We ran PBE+D4 on beta-InSe and found that its lowest optical phonon at the zone centre (negative if imaginary) is 10.04 cm⁻¹.
We ran DFT-PBE on monoclinic MnCdCu4Si2Se8 in #6 and found that its volume is 23.2 Å³ per atom.
We ran RPBE on tetragonal La3Si2 (lanthanum silicide) in #127 (at p = 1 GPa) and found that its density of states within about 0.2 eV of the Fermi level is 1.135 states/eV per atom.
When cubic TiF (titanium fluoride) in #216 (at p = 10 GPa) is calculated with DFT-PBEsol, the calculated band gap is 0.00 eV.
We ran DFT-PBE on monoclinic Bi3Sb (bismuth antimonide) in #8 (+2.25% axial strain in the [100] direction) and found that its longest distance from Sb to its first shell of neighbours is 3.036 Å.
When orthorhombic CuAlNBr in #24 (under biaxial strain of +0.8% in the (001) plane) is calculated with DFT-PBEsol, the longest distance from N to its first shell of neighbours is 1.918 Å and the strain normal to the (001) plane is -0.763 %.
We ran DFT-PBEsol on tetragonal Ru2Ni intermetallic in #129 (under biaxial strain of -1% in the (100) plane) and found that its volume is 12.3 Å³ per atom.
We ran PBEsol+SOC on Cd3S2Se in P-3m1 (+0.5% biaxial strain in the (10-10) plane) (remark: doubtful: it includes the strain energy of another functional's geometry) and found that its energy relative to the unstrained cell is 0.619 meV/atom.
When trigonal PtSeTe in #156 (P3m1 configuration, 100% heteroatomic pairs) is calculated with optB88-vdW (remark: doubtful: it includes the strain energy of another functional's geometry), the energy relative to the P-3m1 order with 50% unlike pairs is -13.05 meV/atom.
We ran PET-OMAD-S (machine-learned potential) on monoclinic ordered Sn0.5Ge0.5 in #12 (under biaxial strain of +2.25% in the (001) plane) and found that its volume is 23.1 Å³ per atom.
When V2AlC MAX phase in #194 is calculated with MACE-MPA-0 (machine-learned potential), the formation energy is -0.54 eV per atom. Experiment gives it a formation enthalpy of -188 kJ/mol, or -0.488 eV per atom (give or take 0.037, at 298 K, from a reaction's equilibrium temperature).
We ran PET-OMat-S (machine-learned potential) on rhombohedral Ga5AlP3Sb3 in #146 and found that its lowest optical phonon at the zone centre (negative if imaginary) is 50.40 cm⁻¹.